DFT results

- Zn₄Ca₂S₂TeSe₃ [C2]: SevenNet-l3i5+D3(BJ) (machine-learned potential) mean atomic volume 25.9 Å³/atom
- Ti3AlC [Pm-3m], +1.5% uniaxial strain along [110]: r²SCAN mean atomic volume 14.6 Å³/atom
- beta-Sn [I41/amd], -1% uniaxial strain along [001]: GFN1-xTB (tight binding) mean atomic volume 22.1 Å³/atom; vs experimental value: unstrained Sn (I41/amd): volume 27.05 Å³/atom (diffraction)
- Al₂ZnPtY [I4mm]: HSE06 mean atomic volume 18.7 Å³/atom
- Ta₂Si₃C₄Ge [I-4m2], (110) biaxial strain, ε = -4.5%: HSE06 mean atomic volume 13.1 Å³/atom
- Si₃Ge₂Sn [P3m1], uniaxial [0001] strain of -2.4%: PBEsol mean atomic volume 22.7 Å³/atom
- CdPb2Se3 [P-3m1]: HSE06 mean atomic volume 27.1 Å³/atom
- BaGaPO [P3m1]: PBEsol+D3(BJ) mean atomic volume 21.1 Å³/atom
- ZnHg₃CdSe₅ [R3m]: optB88-vdW mean atomic volume 29.1 Å³/atom
- wurtzite ZnS, uniaxial [11-20] strain of -0.8%: PBEsol mean atomic volume 19.2 Å³/atom; vs experimental value: unstrained ZnS (P63mc): volume 19.81 Å³/atom (diffraction)
- InAgTe₂ [R3m]: r²SCAN mean atomic volume 34.2 Å³/atom; vs experimental value: InAgTe2 (I-42d): volume 33.02 Å³/atom (diffraction)
- CdZnSSe [P3m1]: r²SCAN mean atomic volume 24.1 Å³/atom
- YScIn2N4 [P4/mmm], +2.4% biaxial strain in the (001) plane: rSCAN mean atomic volume 13.3 Å³/atom
- SnPt₆Ta [P4/mmm]: HISS mean atomic volume 15.7 Å³/atom
- RbCsTeF₄Br₂ [I-4m2]: PBEsol mean atomic volume 29.3 Å³/atom
- Zn₄CdSe₄Te [R3m]: CHGNet 0.3.0 (machine-learned potential) mean atomic volume 25.8 Å³/atom